formula  space group  case  theory  remark  result  observed
Sr2SiS4  P2_1/m  -  AMSET without the carriers' screening of phonons (r2SCAN's bands fitted to HSE06's, with spin-orbit coupling)  -  share of polar phonons in the pure crystal's scattering of holes at 600 K 98 %; ratio of the best axis's peak power factor with holes at 600 K by AMSET to the worst axis's at that doping 30.6; peak power factor with holes at 600 K by AMSET along the best axis 6.4 μW/(cm K²); conductivity with 10¹⁹ holes per cm³ at 600 K by AMSET 2 S/cm; mobility with 10¹⁹ holes per cm³ at 600 K by AMSET 1 cm²/(V s)  -
Li3Co2GaO6  P-3m1  -  r2SCAN+U, of the electrons alone, at long wavelengths  -  birefringence 0.441; refractive index 2.164  -
MgZn2Se3  Cmc2_1  temperature: 300  Boltzmann equation in r2SCAN  -  mean lattice thermal conductivity in r2SCAN at 300 K 11.8 W/(m K); lattice thermal conductivity in its worst direction at 300 K by the Boltzmann equation in r2SCAN 10.99 W/(m K); ratio of the best direction's lattice thermal conductivity to the worst's at 300 K by the Boltzmann equation in r2SCAN 1.16; mean width of the phonons, as a share of their frequency, at 300 K by the Boltzmann equation in r2SCAN 0.90 %; share of the lattice thermal conductivity that is tunnelling between modes at 300 K by the Boltzmann equation in r2SCAN 1.04 %  MgZn2Se3 (alloy, P63mc): thermal conductivity = 2.287 W/(m K) (295 K, photopyroelectric calorimetry)
Na4Fe(As3O9)2·4H2O  P-1  -  r2SCAN+U  -  formation energy -1.47 eV/atom  -
PdPtTe3  R-3m  -  r2SCAN, from the Fermi surface  -  mean plasma frequency 3.97 eV  -
Ag3SnTe3  P2_1/c  (010) surface  r²SCAN  -  surface energy 0.14 J/m2  -
BaY2O4  Pnma  temperature: 300, mass of: Ba, mass: 87.6  Boltzmann equation in r2SCAN, with Ba's mass set to 87.6  -  mean lattice thermal conductivity at 300 K by the Boltzmann equation in r2SCAN, with one element's mass changed 5.98 W/(m K); lattice thermal conductivity in its best direction at 300 K by the Boltzmann equation in r2SCAN, with one element's mass changed 9.39 W/(m K); lattice thermal conductivity in its worst direction at 300 K by the Boltzmann equation in r2SCAN, with one element's mass changed 4.05 W/(m K); ratio of the best direction's lattice thermal conductivity to the worst's at 300 K by the Boltzmann equation in r2SCAN, with one element's mass changed 2.32; mean lattice thermal conductivity with one isotope of each element at 300 K by the Boltzmann equation in r2SCAN, with one element's mass changed 6.00 W/(m K); mean width of the phonons, as a share of their frequency, at 300 K by the Boltzmann equation in r2SCAN, with one element's mass changed 2.08 %  -
Ga3PSe3  R3m  (01-12) surface  r2SCAN+rVV10  may be polar  surface energy 0.73 J/m2  -